cadmium mercury zinc sulfide (CdHgZn₂S₄) in No. 8 / PBEsol (remark: doubtful) / static k value 11.5
XA-type Fe₂CoSi, +0.75% biaxial strain in the (001) plane / SCAN+rVV10 / magnetic moment 1.25 μB per atom [experiment: unstrained Fe2CoSi (F-43m): saturation moment per atom 1.22 μB (polycrystal, 5 K, SQUID magnetometry at 5 T)]